Computed values

Pd$_5$GaI$_2$ (I4/mmm) by DFT (r2SCAN) => shear modulus 18 GPa, modulus of elasticity in tension 43 GPa
SrTi$_2$SnO$_6$ (I4mm) by DFT (r2SCAN) => shear modulus 42 GPa, modulus of elasticity in tension 106 GPa
cupric oxide (CuO) (P4/mbm) by r2SCAN+U => shear modulus 38 GPa, modulus of elasticity in tension 106 GPa [measured: CuO (C2/c): shear modulus = 47 GPa (polycrystal, measured elastic data extrapolated to full density), Young's modulus = 125 GPa (polycrystal, measured elastic data extrapolated to full density)]
NaBaAsTe3 (P-3) by r2SCAN+D3 => shear modulus 7 GPa, modulus of elasticity in tension 20 GPa
ScAlO3 (P63cm) by DFT (r2SCAN) => shear modulus 112 GPa, modulus of elasticity in tension 284 GPa [measured: ScAlO3 (perovskite, Pnma): shear modulus = 140 GPa (isotropic aggregate)]
lanthanum selenite (La$_2$(SeO$_3$)$_3$) (Pnma) by DFT (r2SCAN) => shear modulus 27 GPa, modulus of elasticity in tension 70 GPa
beta-magnesium molybdate by DFT (r2SCAN) => shear modulus 34 GPa, modulus of elasticity in tension 92 GPa
KMg4(PO4)3 (Pnnm) by DFT (r2SCAN) => shear modulus 47 GPa, modulus of elasticity in tension 120 GPa
PtAuInBi (P3m1) by DFT (r2SCAN) => shear modulus 25 GPa, modulus of elasticity in tension 70 GPa
Zr$_4$Mo$_4$Ge$_3$C$_5$ (P$\bar{3}$m1) by DFT (PBEsol) => shear modulus 104 GPa, modulus of elasticity in tension 268 GPa
RaThHg2Tl2 (P-6m2) by DFT (PBEsol) => shear modulus 22 GPa, modulus of elasticity in tension 57 GPa
Li$_2$AgTaTe$_4$ (P$\bar{4}$2m) by DFT (r2SCAN) => shear modulus 7 GPa, modulus of elasticity in tension 19 GPa
Li$_2$PdCuH$_6$ (Fm$\bar{3}$m) by DFT (PBEsol) => shear modulus 43 GPa, modulus of elasticity in tension 109 GPa
CuCdSi3Sb5 (P1) by r2SCAN+rVV10 => shear modulus 31 GPa, modulus of elasticity in tension 80 GPa
Ta$_{13}$Nb$_2$ (P4$_2$/mnm) by DFT (PBEsol) => shear modulus 58 GPa, modulus of elasticity in tension 160 GPa
ScNb$_3$O$_6$ (P$\bar{6}$2m) by DFT (r2SCAN) => shear modulus 103 GPa, modulus of elasticity in tension 259 GPa
SrCa2O3 (P-3m1) by DFT (r2SCAN) => shear modulus 72 GPa, modulus of elasticity in tension 176 GPa
Cs$_2$NiSe$_{16}$ (P$\bar{4}$b2) by r2SCAN+rVV10 => shear modulus 11 GPa, modulus of elasticity in tension 28 GPa
PbWSiN$_4$ (P6$_3$) by DFT (r2SCAN) => shear modulus 40 GPa, modulus of elasticity in tension 100 GPa
Rb9In5As8 (Ccce) by r2SCAN+rVV10 => shear modulus 11 GPa, modulus of elasticity in tension 28 GPa
MgZn$_2$P$_2$ (P$\bar{3}$m1) by DFT (r2SCAN) => shear modulus 44 GPa, modulus of elasticity in tension 111 GPa
theta-tantalum nitride by DFT (r2SCAN) => shear modulus 258 GPa, modulus of elasticity in tension 625 GPa [measured: TaN (ε, P-62m): Young's modulus = 575.65 GPa (293 K)]
TiTaVO6 (I41md) by r2SCAN+U => shear modulus 104 GPa, modulus of elasticity in tension 270 GPa
Cs4NiPdSbP3 (Amm2) by DFT (r2SCAN) => shear modulus 9 GPa, modulus of elasticity in tension 24 GPa